CuAgIn₄ [P4/mmm, no. 123], at the lattice parameters of AuAgIn₄ | HSE06 (remark: without LO-TO splitting) | top optical phonon 139 cm-1
RbTlAu₂I₄ [I222, no. 23] | PBEsol | bulk modulus 11 GPa
In₂SbBi [I4̄2d, no. 122] | PET-OMAD-S (machine-learned potential) | elastic constant C44 23.92 GPa | Poisson's ratio (Hill average) 0.288 | longitudinal speed of sound in a polycrystal 3.069 km/s | transverse speed of sound in a polycrystal 1.675 km/s | elastic Debye temperature 168.2 K
ZnTe [P6₃mc, no. 186] | GW (G0W0 from r²SCAN) | computed band gap 2.42 eV; vs measured: ZnTe (F-43m): band gap 2.26 eV
Cu2CrGaO4 [C2/m] | r2SCAN | net moment 0.00 μB/atom
PB₃O₆ [C2, no. 5] | HSE06 | computed band gap 6.12 eV
alpha-PbO₂ [Pbcn, no. 60], -0.5% axial strain in the [100] direction | PET-OMAD-S+D3(BJ) (machine-learned potential) | energy relative to the unstrained cell 0.090 meV/atom | uniaxial stress, positive in tension -0.420 GPa
BaAu₂GeTe₄ [I222, no. 23] | PET-MAD-S 1.6 (machine-learned potential) (remark: doubtful: it relaxed to a cell whose proportions differ from the given one's by over 8%) | volume 32.9 Å³/atom
polar orthorhombic ZrO₂ | SCAN+rVV10 | computed smallest direct gap 4.496 eV; vs measured: ZrO2 (monoclinic, P21/c): smallest direct gap 5.3 eV (electron energy loss spectroscopy)
rocksalt CrC | r2SCAN | volume 8.9 Å³/atom
ordered TaNbVAs₀.₅P₂.₅ [Cm, no. 8] | r2SCAN | density 7.962 g/cm³ | mean distance to the nearest neighbour 2.465 Å | lattice constant a 11.72 Å | lattice constant b 3.290 Å | lattice constant c 9.916 Å | β of the conventional cell 106.3 °
ordered In₀.₂₅Ga₀.₂₅Al₀.₅N [R3m, no. 160], ε_biax = -1.2% in the (0001) plane | HSE06 | computed smallest direct gap 2.139 eV
Fr₅CuO₂Te [P4/mmm, no. 123], ε_biax = -1% in the (110) plane | r2SCAN | lowest optical phonon at the zone centre (negative if imaginary) 25.85 cm⁻¹
ordered In₀.₂₅Al₀.₇₅As₀.₂₅Sb₀.₇₅ [R3m, no. 160] | LDA | hole mass (harmonic mean over directions) 0.134 m_e
dhcp Pd [P6₃/mmc, no. 194], +0.8% axial strain in the [112̄0] direction | MACE-MPA-0 (machine-learned potential) | energy relative to the unstrained cell 0.360 meV/atom | uniaxial stress, positive in tension 0.900 GPa
RuCuAl₄ [P4/mcc, no. 124] | PBEsol | density of states within about 0.4 eV of the Fermi level 0.545 states/eV per atom